First-principles data

Q: What does PBE give for HfGeO4 (space group I41/a)?
A: The volume is 10.5 Å³ per atom.
Measurements on it find a volume of 10.34 Å³/atom (diffraction).

Task: estimate the rev-vdW-DF2 result for a sheet of r-boron nitride (thickness 1 layer).
Answer: electron affinity 1.68 eV
In experiments on BN (cubic, F-43m), the electron affinity is -0.3 eV.

Task: estimate the PBE0@PBE result for a (110) slab of schiavinatoite (BNbO$_{4}$) (slab thickness = 6.7 Å).
Answer: calculated band gap 5.40 eV

Task: estimate the PBEsol result for a Sb-for-Fe substitution in a sheet of iron thiogallate (FeGa$_{2}$S$_{4}$) (1 of 4 replaced).
Answer: density of states within about 0.4 eV of the Fermi level 0.382 states/eV per atom, spin polarisation near the Fermi level -69.23 %, net spin moment of the cell 11.01 μB and largest spin moment on one atom 3.034 μB

Q: What does PET-OMat-S (machine-learned potential) give for an Ag-for-Ni substitution (site 1 of 2) in orthorhombic CoNi$_{3}$Si$_{8}$ (space group Cmmm) (1 of 6 replaced)?
A: The substitution energy is 3.16 eV.

Task: estimate the PBEsol result for monoclinic ordered Hf$_{0.5}$Zr$_{0.5}$Se$_{2}$ (space group P2/m) (remark: doubtful: it includes the strain energy of another functional's geometry).
Answer: energy of mixing from HfSe2 and ZrSe2 in the P-3m1 structure 0.670 meV/atom

Q: What does LDA give for the (11-20) surface of CoAg (space group P-6m2) (6.6 Å film)?
A: The mean distance to the nearest neighbour is 2.401 Å, the distance between the film's outermost nuclei is 5.613 Å and the shortest distance between two atoms is 2.172 Å.

Q: What does PBEsol give for a Zn-for-Si substitution in tetragonal WGeSi (space group P4/mmm) (with 12.5% zinc)?
A: The density of states within about 0.4 eV of the Fermi level is 0.266 states/eV per atom.